First-principles data

Q: What does r2SCAN+rVV10 give for VZrN2 in No. 187 (remark: doubtful)?
A: The ⟨vF⟩ is 3.127 10⁵ m/s.

Q: What does WC give for ZnAgCa in No. 12 (ε_biax = -0.75% in the (001) plane)?
A: The density of states N(E) averaged over approximately EF ± 0.2 eV is 0.550 states/eV per atom, the strain energy Es is 0.888 meV atom⁻¹ and the average of the two in-plane principal stresses (tension taken as positive) is -0.889 GPa.

Task: estimate the PET-OMat-S (machine-learned potential) result for Al6Sn in No. 12.
Answer: arithmetic mean of the Voigt and Reuss shear moduli 13.44 GPa and polycrystalline Young's modulus (Hill) 37.57 GPa

Q: What does HSE06@PBE give for orthorhombic PbBaO3 ([100] axis strained uniaxially by +0.5%)?
A: The calculated Eg (direct) is 0.494 eV.

Q: What does PET-OMat-S (machine-learned potential) give for In3Au in No. 194 (remark: doubtful)?
A: The ΔE relative to C2/m is 46.46 meV atom⁻¹.

Q: What does DFT-PBE give for SnMgO3 in No. 155?
A: The mass per unit volume is 5.459 g cm⁻³, the ⟨dNN⟩ is 2.062 angstrom, the unit-cell parameter a is 5.300 angstrom, the lattice parameter c is 14.33 angstrom and the mean bond length between the Mg site and its 6 nearest neighbours is 2.145 angstrom.

Task: estimate the SevenNet-0+D3(BJ) (machine-learned potential) result for CdO in F-43m.
Answer: formation energy -1.04 eV atom⁻¹
Experimentally, CdO (Fm-3m) has a formation enthalpy of -258.35 kJ/mol (single crystal, 298 K).

Q: What does HSE06@PBE give for BiNa3O4 in No. 65 (ε_biax = -2.4% in the (001) plane)?
A: The calculated energy gap is 2.36 eV.
Measurements on unstrained BiNa3O4 (monoclinic, P2/c) find a band gap of 2.61 eV (powder).